Simulation summary

Crystal; Space group; System; Functional; Calculated minimum vertical band gap [eV]; expt.
SnGeO4(100) slab; Cmmm; film thickness 9.8 Å; PBE0@PBE; 2.665; -
potassium yttrium sulfide KYS2; R-3m; -; HSE06@PBE; 4.200; -
aluminum nitride AlN; F-43m; (110) surface plane, film thickness 13.8 Å; HSE06@PBE; 4.183; AlN (F-43m): smallest direct gap = 5.93 eV (film, spectroscopic ellipsometry)
HgI2-type ZnCl2; -; two-dimensional structure, layer count 2; HSE06@PBE; 5.516; -
rubidium palladium carbide Rb2PdC2; P-3m1; (11-20) surface plane, film thickness 10.7 Å; LDA; 1.274; bulk Rb2PdC2 (P-3m1): smallest direct gap = 2.77 eV (powder, diffuse reflectance)
Al2SeS(100) slab; Pmn21; film thickness 11.2 Å; LDA; 1.146; -
Zn2SSe(11-20) slab; P3m1; film thickness 5.8 Å; HSE06@PBE; 3.609; -
Cu2InScO4; P-3m1; -; HSE06; 3.100; -
SiCO4; -; thin film exposing the (010) face, approximately 8 Å thick, indexed in the ordered unit cell, with Se on the outermost O sites; HSE06; 3.689; -
α-NaAlO2(11-20) slab; R-3m; film thickness 8.6 Å; PBEsol+D3(BJ); 3.185; -
indium gallium selenide In3GaSe4; Pm; -; r2SCAN+D3(BJ); 0.711; -
yttrium scandium nitride YScN2; P4/nmm; -; r2SCAN; 0.461; -
In5P2As3(11-20) slab; R3m; film thickness 6.4 Å; PBEsol; 0.733; In5P2As3 (alloy, F-43m): band gap = 0.79 eV (film, 77 K, photoluminescence)
Mo3Se5Te; Cm; -; HSE06@PBE; 1.843; -
AsP; C2; two-dimensional structure, layer count 3; HSEsol; 0.546; bulk P0.5As0.5 (alloy, Cmce): band gap = 0.26 eV (absorption edge from polarised infrared reflection)
Si3H; -; two-dimensional structure, Cl-terminated in place of the outermost H; HSE06@PBE; 1.951; -
indium gallium arsenide In2GaAs3; -; thin film exposing the (11-20) face, roughly 11 Å in thickness, corresponding to a {110} face of the cubic parent; HSE06@PBE; 1.154; -
CsRbClI(11-20) slab; R3m; film thickness 10.2 Å; PBE; 3.518; -
magnesium tin nitride MgSnN2; P3m1; (11-20) surface plane, film thickness 5.1 Å; LAK; 0.597; bulk MgSnN2 (alloy, Fm-3m): band gap = 2.3 eV
rosiaite-type CaSb2O6(11-20) slab; -; film thickness 10.6 Å; r2SCAN+D4; 2.509; -
Co2SbAsS2(001) slab; P21; film thickness 17.2 Å; PBE; 0.400; -
CdBiS2Br(100) slab; C2/m; film thickness 13.3 Å; HSE06@PBE; 1.784; -
zinc-blende GaN; F-43m; (110) surface, 9.6 Å film; PBEsol; 1.656; bulk GaN (zincblende, F-43m): band gap = 3.23 eV (direct, modulated photoreflectance)
tetragonal AgInS2(110) slab; -; film thickness 6.2 Å; HSE06@PBE; 2.508; bulk AgInS2 (chalcopyrite, I-42d): band gap = 1.9 eV (298 K, low-temperature form)